Calculated properties

CuMg3O4 (Cmmm) / r2SCAN / gap slope with pressure: -4.4 meV/GPa / calculated gap slope with log volume: 0.72 eV / calculated least direct gap slope with log volume: 1.18 eV / log moment slope with log volume: 0.02 / hydrostatic bulk modulus: 166 GPa
K2Na2P4O12·2H2O (P-1) / r2SCAN / gap slope with pressure: 120 meV/GPa / calculated gap slope with log volume: -3.26 eV / calculated least direct gap slope with log volume: -3.41 eV / hydrostatic bulk modulus: 27.2 GPa
CaMgB6O8(OH)6·3H2O (P2/c) / r2SCAN / gap slope with pressure: 106 meV/GPa / calculated gap slope with log volume: -4.91 eV / calculated least direct gap slope with log volume: -5.02 eV / hydrostatic bulk modulus: 46.3 GPa
B4BaS7 (Pmn21) / r2SCAN / gap slope with pressure: -49.3 meV/GPa / calculated gap slope with log volume: 3.43 eV / calculated least direct gap slope with log volume: 3.43 eV / hydrostatic bulk modulus: 69.5 GPa
SrSiO3 (strontium metasilicate) (Pna21) / r2SCAN / gap slope with pressure: 72.5 meV/GPa / calculated gap slope with log volume: -4.49 eV / calculated least direct gap slope with log volume: -4.49 eV / hydrostatic bulk modulus: 61.9 GPa; vs measured: SrSiO3 (Pm-3m): bulk modulus 211 GPa (diamond-anvil cell P-V data)
ordered RbMg0.5Cd0.5As (P-4m2) / r²SCAN+rVV10 / gap slope with pressure: 97.1 meV/GPa / calculated gap slope with log volume: -2.78 eV / calculated least direct gap slope with log volume: -3.26 eV / hydrostatic bulk modulus: 28.6 GPa
KTi(SO4)2·H2O (P21/m) / r²SCAN+U / gap slope with pressure: 0.7 meV/GPa / calculated gap slope with log volume: -0.02 eV / calculated least direct gap slope with log volume: 0.22 eV / log moment slope with log volume: 0.01 / hydrostatic bulk modulus: 34.5 GPa
Ag2ZnGeSe4 (I-4) / r2SCAN / gap slope with pressure: 37.7 meV/GPa / calculated gap slope with log volume: -2.11 eV / calculated least direct gap slope with log volume: -2.11 eV / hydrostatic bulk modulus: 55.8 GPa